Computed values

compound & symmetry & system & experimental value & functional & remark & result \\
\hline
tungsten & Im-3m, cubic & - & plasma energy = 6.2 eV (295 K, Drude fit); W (Im-3m): product of resistivity and mean free path = 10.1 10⁻¹⁶ Ω m² (film, by Fuchs' model, Fuchs-Sondheimer fit of resistivity against thickness) & AM05 & - & density of states N(E) averaged over approximately E$_F$ ± 0.2 eV 0.456 states/eV per atom; mean Fermi velocity ⟨v$_F$⟩ 8.231 10⁵ m/s; direction-averaged Drude plasma frequency 7.773 eV; (ρλ)_avg over directions 7.979 10⁻¹⁶ Ω m² \\
tantalum mononitride & P6$_3$mc, hexagonal & - & - & DFT-PBEsol & - & density of states N(E) averaged over approximately E$_F$ ± 0.2 eV 0.214 states/eV per atom; mean Fermi velocity ⟨v$_F$⟩ 3.312 10⁵ m/s; direction-averaged Drude plasma frequency 2.433 eV; bare in-plane plasma frequency ω$_p$,ab 2.501 eV; ω$_p$ ∥ c 2.290 eV; (ρλ)_avg over directions 33.45 10⁻¹⁶ Ω m² \\
gamma-zirconium monohydride & - & under +0.75% shear between [001] and [100] & - & revPBE & - & density of states N(E) averaged over approximately E$_F$ ± 0.2 eV 0.538 states/eV per atom; mean Fermi velocity ⟨v$_F$⟩ 3.081 10⁵ m/s; strain-induced change in total energy 0.116 meV/atom; shear stress σ$_s$ 0.369 GPa \\
CaCu$_2$Sb$_2$ & P-3m1, trigonal & - & - & DFT-r2SCAN & - & density of states N(E) averaged over approximately E$_F$ ± 0.2 eV 0.337 states/eV per atom; direction-averaged Drude plasma frequency 4.301 eV; bare in-plane plasma frequency ω$_p$,ab 4.300 eV; ω$_p$ ∥ c 4.303 eV; (ρλ)_avg over directions 18.90 10⁻¹⁶ Ω m²; in-plane ρ$_0$ × λ (⊥ c) 18.33 10⁻¹⁶ Ω m² \\
AlB2-type scandium diboride & - & - & - & DFT-r2SCAN & - & density of states N(E) averaged over approximately E$_F$ ± 0.2 eV 0.273 states/eV per atom; mean Fermi velocity ⟨v$_F$⟩ 6.398 10⁵ m/s \\
CuAl$_5$ & P2/m, monoclinic & - & - & DFT-r2SCAN & - & density of states N(E) averaged over approximately E$_F$ ± 0.2 eV 0.372 states/eV per atom; direction-averaged Drude plasma frequency 9.469 eV; (ρλ)_avg over directions 7.014 10⁻¹⁶ Ω m² \\
beta-lithium aluminide & - & at 10 GPa & - & RPBE & - & density of states N(E) averaged over approximately E$_F$ ± 0.2 eV 0.155 states/eV per atom; mean Fermi velocity ⟨v$_F$⟩ 5.261 10⁵ m/s \\
AuZn$_2$ & Fm-3m, cubic & - & - & DFT-r2SCAN & - & density of states N(E) averaged over approximately E$_F$ ± 0.2 eV 0.347 states/eV per atom; mean Fermi velocity ⟨v$_F$⟩ 11.77 10⁵ m/s; direction-averaged Drude plasma frequency 8.793 eV; (ρλ)_avg over directions 8.286 10⁻¹⁶ Ω m² \\
TiVMoC$_2$ & R3m, rhombohedral & - & - & DFT-PBE & - & density of states N(E) averaged over approximately E$_F$ ± 0.2 eV 0.406 states/eV per atom \\
δ′-NbN & P63/mmc & +2.4% biaxial strain in the (0001) plane & NbN (Fm-3m): plasma energy = 8.89 eV (film, Drude-Lorentz fit to a published dielectric function), plasma energy = 10.6 eV (film, ellipsometry), plasma energy = 9.15 eV (film, Drude-Lorentz fit to a published dielectric function) & AM05 & - & density of states N(E) averaged over approximately E$_F$ ± 0.2 eV 0.244 states/eV per atom; mean Fermi velocity ⟨v$_F$⟩ 4.886 10⁵ m/s; direction-averaged Drude plasma frequency 3.844 eV; bare in-plane plasma frequency ω$_p$,ab 3.589 eV; ω$_p$ ∥ c 4.307 eV; (ρλ)_avg over directions 17.25 10⁻¹⁶ Ω m² \\
Ir$_2$CuAl & P4/mmm, tetragonal & - & - & DFT-r2SCAN & - & density of states N(E) averaged over approximately E$_F$ ± 0.2 eV 0.905 states/eV per atom; mean Fermi velocity ⟨v$_F$⟩ 3.190 10⁵ m/s \\
In2NAs & P-4m2 & - & - & TPSS & doubtful & density of states N(E) averaged over approximately E$_F$ ± 0.2 eV 0.146 states/eV per atom \\
rock-salt titanium mononitride & - & - & shear modulus = 192 GPa (cubic), Young's modulus = 450 GPa (298 K), C11 = 631 GPa (cubic), C12 = 165 GPa (cubic) & DFT (LDA) & - & density of states N(E) averaged over approximately E$_F$ ± 0.2 eV 0.391 states/eV per atom; mean Fermi velocity ⟨v$_F$⟩ 7.482 10⁵ m/s; G$_{Hill}$ 213.2 GPa; Young's modulus (Voigt–Reuss–Hill average) 523.7 GPa; single-crystal elastic constant C11 693.1 GPa; single-crystal elastic constant C12 134.8 GPa \\
Ta2Si & I4/mcm & at 16 GPa & - & DFT-PBEsol & - & density of states N(E) averaged over approximately E$_F$ ± 0.2 eV 0.525 states/eV per atom; direction-averaged Drude plasma frequency 3.491 eV; bare in-plane plasma frequency ω$_p$,ab 3.158 eV; ω$_p$ ∥ c 4.075 eV; (ρλ)_avg over directions 17.40 10⁻¹⁶ Ω m²; in-plane ρ$_0$ × λ (⊥ c) 19.26 10⁻¹⁶ Ω m² \\
B2 nickel monoaluminide & Pm-3m, cubic & - & shear modulus = 71.5 GPa (polycrystal, 295 K), Young's modulus = 206 GPa (B2), C11 = 211.5 GPa (single crystal), C12 = 137 GPa & DFT-PBEsol & - & density of states N(E) averaged over approximately E$_F$ ± 0.2 eV 0.414 states/eV per atom; mean Fermi velocity ⟨v$_F$⟩ 7.350 10⁵ m/s; G$_{Hill}$ 77.81 GPa; Young's modulus (Voigt–Reuss–Hill average) 203.0 GPa; single-crystal elastic constant C11 221.8 GPa; single-crystal elastic constant C12 149.1 GPa \\
AgNiAl$_3$ & P3m1, trigonal & - & - & RPBE & - & density of states N(E) averaged over approximately E$_F$ ± 0.2 eV 0.197 states/eV per atom \\